Computed values

compound	symmetry	system	functional	G [GPa]	Young's modulus E [GPa]	experiment
Zr2Ni9Pt	P-4m2	-	r2SCAN	100	259	-
LiGa$_{3}$	Pm$\bar{3}$m, cubic	-	r2SCAN	25	64	-
MgNiO3	R-3	no spin	r2SCAN	102	258	-
HfTi$_{2}$Mo$_{2}$	I4/mmm, tetragonal	-	PBE	28	78	-
Mo$_{5}$P$_{3}$S$_{2}$	P$\bar{6}$m2, hexagonal	-	PBE	113.6	289	-
Sc$_{3}$FeC$_{4}$	Immm, orthorhombic	-	PBE	122	298	-
L12 VPd$_{3}$	-	-	r2SCAN	78	205	VPd3 (I4/mmm): shear modulus = 75.5 GPa (ultrasonic sound velocities at 10 MHz)
V$_{4}$Os$_{3}$Si	Im$\bar{3}$m, cubic	-	r2SCAN	117	301	-
NbWMo	Fmm2, orthorhombic	-	r2SCAN	106	279	-
Ta$_{2}$W$_{3}$Re$_{2}$Ni$_{2}$	I4/mmm, tetragonal	-	r2SCAN	140	364	-
VNiB	Cmcm	-	r2SCAN	163	405	-
LuPt2O4	I41/a	-	r2SCAN	74	197	-
TlAgCdSe2	I-4m2	-	r2SCAN+rVV10	11.9	32.3	-
aluminum orthoborate	C2/c, monoclinic	-	r2SCAN	191	461	-
Ta$_{4}$NiP	P4/mcc, tetragonal	-	r2SCAN	124	316	-
AgAu2I3	C2/m	-	r2SCAN+rVV10	7	19	-
Li$_{4}$HgS$_{3}$	C2/m, monoclinic	-	r2SCAN	12.3	30	-
W$_{6}$CoP$_{2}$	P$\bar{4}$m2, tetragonal	-	r2SCAN	142	366	-
Sr$_{2}$HoWO$_{6}$	C2/m, monoclinic	-	r2SCAN+U	63	166	-
BaRhBi	P2$_{1}$3, cubic	-	r2SCAN+rVV10	14	39	-
CrNiP$_{8}$	P$\bar{3}$1c, trigonal	-	PBE	99	235	-
LaPdAuSn$_{2}$	P4/nmm, tetragonal	-	r2SCAN	10	28	-
VNiB$_{2}$	Pmma, orthorhombic	-	PBE	137	349	-
CsRb$_{2}$GaO$_{3}$	C2/m, monoclinic	-	r2SCAN+rVV10	17	45	-
ScPdAl	Pnma, orthorhombic	-	r2SCAN	31	85	-
Cs$_{4}$RaU$_{3}$O$_{12}$	Cm, monoclinic	NM calculation	r2SCAN+rVV10	22	59	-
KCd$_{4}$P$_{3}$	R$\bar{3}$m, rhombohedral	-	r2SCAN+rVV10	26	66	-
NaYPt$_{2}$As$_{2}$	P6$_{3}$/mmc, hexagonal	NM calculation	r2SCAN	26	70	-
Ca$_{2}$Rh$_{2}$CuSi$_{3}$	Amm2, orthorhombic	-	r2SCAN	65	164	-
TlSe-type In$_{0.5}$Ga$_{0.5}$Te	-	-	r2SCAN+rVV10	16.7	41	-
SrCaGa4	P-6m2	-	r2SCAN	29	71	-
PaO$_{2}$F	P3m1, trigonal	-	r2SCAN+rVV10	62	165	-